B19 TiPt, +1% biaxial strain in the (001) plane / PBEsol (remark: without LO-TO splitting) / ω_max(Γ): 245 cm^-1
AlVO4 in No. 227 / PET-MAD-S 1.6 (machine-learned potential) (remark: without LO-TO splitting) / ω_max(Γ): 983 cm^-1
CaH4S2Br2 in C2/m / r²SCAN (remark: without LO-TO splitting) / ω_max(Γ): 2619 cm^-1
CsKOsO4 in I-4 / MACE-MPA-0 (machine-learned potential) (remark: without LO-TO splitting) / ω_max(Γ): 859 cm^-1
Ca2GeO4 in Pbam / PBEsol (remark: without LO-TO splitting) / ω_max(Γ): 661 cm^-1
NbVFe in No. 74, on the lattice of NbMnFe / HSE06 (remark: without LO-TO splitting) / ω_max(Γ): 458 cm^-1
YLuNb2O8 in No. 8 / r²SCAN (remark: without LO-TO splitting) / ω_max(Γ): 858 cm^-1
Cs4BeBi2 in No. 166 / r²SCAN (remark: without LO-TO splitting) / ω_max(Γ): 653 cm^-1
AgCuBr6 in No. 149 / SevenNet-l3i5 (machine-learned potential) (remark: doubtful: it relaxed to a cell whose proportions differ from the given one's by over 8%; without LO-TO splitting) / ω_max(Γ): 175 cm^-1
Cd5STe4 in No. 160, -1.6% uniaxial strain along [1-100] / HSE06 (remark: without LO-TO splitting) / ω_max(Γ): 269 cm^-1
Cu2PtNiAl2 in P4mm / PBEsol (remark: without LO-TO splitting) / ω_max(Γ): 329 cm^-1
SrRu2O6 in No. 162, +1.5% shear strain between [1-100] and [0001] / r²SCAN (remark: without LO-TO splitting) / ω_max(Γ): 669 cm^-1 [lab value: unstrained SrRu2O6 (layered hexagonal, Ru honeycomb, P-31m): highest zone-centre phonon = 632.5 cm⁻¹ (powder, 300 K, polarized Raman)]
Zr2Ir in No. 140, +3% shear strain between [100] and [001] / PET-OMat-S (machine-learned potential) (remark: without LO-TO splitting) / ω_max(Γ): 193 cm^-1
Hg4SSeTe2 in No. 121, +2.4% uniaxial strain along [110] / PET-OMat-S+D3(BJ) (machine-learned potential) (remark: without LO-TO splitting) / ω_max(Γ): 222 cm^-1
MnSiO3 in No. 148 / PET-OMat-S (machine-learned potential) (remark: without LO-TO splitting) / ω_max(Γ): 749 cm^-1
AgZr6Sn in No. 187 / PET-OMAD-S (machine-learned potential) (remark: without LO-TO splitting) / ω_max(Γ): 201 cm^-1